Calculated properties

Formula  Symmetry  System  Functional  Remark  Result  experimental value
ZnPd₂Ni  P4/mmm, tetragonal  -  DFT (PBEsol)  without LO-TO splitting  maximum zone-center phonon frequency (no LO-TO splitting) 242 cm-1  -
BiMnCs  P4/nmm, tetragonal  using the RbMnBi cell parameters  DFT (r2SCAN)  -  maximum local spin moment 4.275 Bohr magnetons  unstrained BiMnCs (P4/nmm): ordered moment = 4.33 μB (powder, for Mn, 8.5 K, neutron diffraction)
cubic perovskite KPbBr3  Pm-3m  -  DFT (r2SCAN)  -  bulk elastic modulus 21 GPa  -
MgO  F-43m  -  MACE-MPA-0 (machine-learned potential)  -  E − EWZ 25.72 meV/atom  -
Sr2RuNbO6  I4/m  -  DFT (PBEsol)  doubtful: it includes the strain energy of another functional's geometry  ΔEf -2.52 eV atom⁻¹  -
ZnCdO₂  P-6m2, hexagonal  using the MgZnO₂ cell parameters  DFT (PBE)  -  mean density of states in a window of roughly ±0.2 eV centred on EF 0.021 states/eV per atom  -
cubic PbHfO3  Pm-3m  -  MS2  -  volume 13.8 Å3/atom  PbHfO3 (Pbam): volume = 14.10 Å³/atom (100 K, diffraction)
Zn₄MgO₅  Imm2, orthorhombic  -  DFT (PBE)  -  volume 12.3 Å3/atom  -
Zn₅CdO₆  P3m1, trigonal  under biaxial strain of +1% in the (0001) plane  DFT (PBE)  -  energy difference ΔE with respect to the unstrained lattice 1.271 meV/atom; average in-plane normal stress (+ tensile, − compressive) 1.766 GPa  -
ilmenite CdSnO3  R-3  -1% biaxial strain in the (0001) plane  DFT (PBEsol)  -  electron effective mass m* 0.17 m₀  -
Ti₂ZrHfGe₄Si₄  C2, monoclinic  under uniaxial strain of +2.4% in the [100] direction  DFT (PBEsol)  -  lattice parameter along the a axis 9.052 angstrom; cell parameter along the b axis 8.541 angstrom; c-axis lattice parameter 4.973 angstrom; mass per unit volume 6.636 g/cc; mean nearest-neighbor separation 2.665 angstrom; minimum first-shell distance around Hf 2.683 angstrom  -
SnHfS₂Se₂  -  sheet, under an in-plane biaxial strain of +0.8%  DFT (PBEsol)  -  calculated E_gap 0.00 eV  -
Ca₃SSe₂  P-6m2, hexagonal  -  PBE+D3  -  Hill shear modulus 31.89 GPa; Hill-averaged Young's modulus 79.56 GPa; elastic constant C11 90.95 GPa; elastic constant C12 33.03 GPa; elastic constant C13 27.38 GPa  -
MnHfSr₂O₆  P4/mmm, tetragonal  under uniaxial strain of +4.5% in the [100] direction  DFT (PBE)  not the ground state  net magnetic moment μ 0.30 μB per atom  -
NiRuSi₄  R-3m, rhombohedral  -  DFT (LDA)  -  mean density of states in a window of roughly ±0.2 eV centred on EF 0.343 states/eV per atom  -
Cs2CrCl4  I4/mmm  -1% biaxial strain in the (001) plane  DFT (PBEsol)  -  density of states at the Fermi energy 0.128 states/eV per atom; spin polarization near EF 100 %; maximum local spin moment 3.621 Bohr magnetons; energy difference ΔE with respect to the unstrained lattice 1.227 meV/atom; average in-plane normal stress (+ tensile, − compressive) -0.544 GPa  -